First-principles data

[DFT (r2SCAN)] SnSi₄ [R3m, No. 160], under biaxial strain of +0.75% in the (0001) plane: calculated smallest valence-to-conduction band gap at the same k-point = 0.482 eV
[DFT (r2SCAN)] Hf₂ZrO₆ [I4/mmm, No. 139], external pressure of 4 GPa: ΔV/V = -1.422 %
[DFT (LDA)] Mg₂AsBr [R3m, No. 160], external pressure of 4 GPa (remark: doubtful: the gap is so narrow that the bands may be crossed or inverted): calculated band gap = 0.04 eV
[HSE06@PBE] AlBN2 [P3m1], -0.8% biaxial strain in the (0001) plane: calculated smallest valence-to-conduction band gap at the same k-point = 6.587 eV
[MEAM (force field)] Fe₄CoNi [Pm, No. 6]: Voigt–Reuss–Hill shear modulus = 67.71 GPa, VRH Young's modulus = 181.3 GPa
[rev-vdW-DF2] SnSi₄C₃Ge₂ [P3m1, No. 156]: volume = 14.9 Å^3/atom
[PET-MAD-S 1.6 (machine-learned potential)] PdPt₂Se₃ [Cmc2₁, No. 36]: lowest optical phonon frequency at Γ (imaginary shown as negative) = 30.14 cm-1
[rigid-ion Morse (force field)] CaZnO₂ [P-4m2, No. 115], under biaxial strain of +1.5% in the (001) plane (remark: doubtful: it relaxed to a cell whose proportions differ from the given one's by over 8%): volume = 12.7 Å^3/atom
[DFT (PBE)] B1 carborundum: DOS within ~0.2 eV of EF = 0.158 states/eV per atom, average Fermi velocity = 5.076 10⁵ m/s, Voigt–Reuss–Hill shear modulus = 195.4 GPa, VRH Young's modulus = 462.5 GPa, energy relative to the P63mc phase = 741.1 meV per atom [measured: SiC (hexagonal (α), P63mc): shear modulus = 168.3 GPa (293 K); SiC (α, hexagonal, P63mc): Young's modulus = 480 GPa]
[PBE+U] EuLa₃Rh₂Al₁₄ [Imm2, No. 44]: highest spin moment of any atom = 6.710 μ_B
[DFT (PBE)] Ba₂ZrTiO₆ [P4mm, No. 99], under biaxial strain of +1% in the (001) plane: ΔE vs. the undeformed cell = 2.514 meV per atom, mean biaxial stress (tension positive) = 2.854 GPa
[DFT (PBE)] BaCaSb₄O₁₂ [P-31m, No. 162]: volume = 15.7 Å^3/atom
[DFT (r2SCAN)] NbWO₄ [Cmmm, No. 65]: DOS within ~0.2 eV of EF = 0.466 states/eV per atom
[DFT (PBE)] Nb₄AsP₃ [P1, No. 1]: volume = 16.4 Å^3/atom
[DFT (LDA)] Bi2Te3-type indium sesquitelluride: volume = 29.4 Å^3/atom [measured: In2Te3 (F-43m): volume = 35.18 Å³/atom (diffraction)]
[HSE06@PBE] Mg₂SSe [P3m1, No. 156], external pressure of 1 GPa: calculated smallest valence-to-conduction band gap at the same k-point = 3.761 eV
[DFT (r2SCAN)] fcc Ir [Fm-3m]: DOS within ~0.2 eV of EF = 0.876 states/eV per atom, average Fermi velocity = 8.248 10⁵ m/s
[revPBE] ceria (ceric oxide): lowest optical phonon frequency at Γ (imaginary shown as negative) = 242.4 cm-1
[DFT (r2SCAN)] ZnS (zinc monosulfide) [P6₃mc, No. 186], initial structure: P63mc, variant 1: volume = 19.6 Å^3/atom [measured: volume = 19.78 Å³/atom (16-layer polytype, diffraction)]
[DFT (PBE)] TiNbSi₄ [Amm2, No. 38]: volume = 14.7 Å^3/atom
[DFT (r2SCAN)] AlB2-type titanium diboride [P6/mmm, No. 191]: formation enthalpy = -1.11 eV per atom [measured: formation enthalpy = -292.9 kJ/mol (298 K)]
[PET-OMAD-S (machine-learned potential)] Al3P3N8 [R-3m]: bulk modulus B = 277 GPa
[DFT (LDA)] MoReS3Se [P3m1]: formation enthalpy = -0.79 eV per atom
[PET-OMat-S (machine-learned potential)] half-Heusler LiMgBi: Voigt–Reuss–Hill shear modulus = 16.85 GPa, VRH Young's modulus = 42.60 GPa, single-crystal elastic constant C11 = 48.39 GPa, single-crystal elastic constant C12 = 20.99 GPa, single-crystal elastic constant C44 = 19.35 GPa, Voigt-Reuss-Hill Poisson ratio ν_VRH = 0.264